| crystal | symmetry | system | functional | remark | top zone-centre optical mode [cm-1] | experiment |
|---|---|---|---|---|---|---|
| Sr2OI2 | Ibam | (100) plane strained biaxially by -1% | DFT (r2SCAN) | without LO-TO splitting | 457 | - |
| SnHfSi2O7 | C2 | - | DFT (r2SCAN) | without LO-TO splitting | 1023 | - |
| BaCaZnBi2 | Cmc21 | (001) plane strained biaxially by +1.5% | PET-OMAD-S+D3(BJ) (machine-learned potential) | without LO-TO splitting | 228 | - |
| TiTaWGa | F-43m | - | DFT (PBEsol) | without LO-TO splitting | 244 | - |
| Ga2Al3N5 | R3m | under an applied pressure of 6 GPa | DFT (PBEsol) | without LO-TO splitting | 852 | - |
| LaSc5O9 | Cm | uniaxial strain ε = -2.4% along [010] | DFT (PBEsol) | without LO-TO splitting | 674 | - |
| Sb4Se4TeS | P2/m | (001) plane strained biaxially by -1.5% | r2SCAN+D3(BJ) | without LO-TO splitting | 216 | - |
| CaYIr4 | F-43m | - | HISS | without LO-TO splitting | 234 | - |
| TiPtAl | P63/mmc | - | DFT (PBEsol) | without LO-TO splitting | 343 | - |
| MgBe3S2Te2 | R3m | - | PET-OMAD-S (machine-learned potential) | without LO-TO splitting | 608 | - |
| Ga2SeS | R3m | - | r2SCAN+D3(BJ) | without LO-TO splitting | 349 | GaSe0.5S0.5 (alloy, layered hexagonal, P63/mmc): highest zone-centre phonon = 340 cm⁻¹ (Raman spectroscopy) |
| Sc6CuAuIn4 | I4/mmm | (001) plane strained biaxially by +1.5% | DFT (r2SCAN) | without LO-TO splitting | 241 | - |
| CaPd2Zn2 | I4/mmm | - | HSE12 | without LO-TO splitting | 182 | - |
| BaPdGa | P-6m2 | - | SevenNet-l3i5 (machine-learned potential) | without LO-TO splitting | 152 | - |
| orthorhombic BaSi2 | - | (010) plane strained biaxially by +1.6% | DFT (PBEsol) | without LO-TO splitting | 483 | BaSi2 (orthorhombic, Pnma): highest zone-centre phonon = 486 cm⁻¹ (film, Raman microscopy) |
| W2Mo3 | I4/mmm | - | DFT (r2SCAN) | without LO-TO splitting | 249 | - |
| Bi3SbO2Te4 | Cm | - | DFT (r2SCAN) | without LO-TO splitting | 558 | - |
| Zr3AlC | Pm-3m | constrained to the Ti3AlC lattice | DFT (r2SCAN) | without LO-TO splitting | 812 | - |
| MgHfO3 | R-3 | constrained to the CdHfO3 lattice | DFT (PBEsol) | without LO-TO splitting | 594 | - |
| NaInZrF6 | P312 | - | PET-MAD-S 1.6 (machine-learned potential) | without LO-TO splitting | 567 | - |
| Ni9CdIn2 | P-3m1 | - | DFT (r2SCAN) | without LO-TO splitting | 261 | - |
| BiAsSe | C2/m | under an applied pressure of 0.5 GPa | BEEF-vdW | without LO-TO splitting | 213 | - |
| InGa2AlAs4 | I-4 | - | DFT (LDA) | without LO-TO splitting | 347 | - |
| W2Mo2S7Se | P3m1 | - | GFN1-xTB (tight binding) | doubtful: it relaxed to a cell whose proportions differ from the given one's by over 8%; without LO-TO splitting | 444 | - |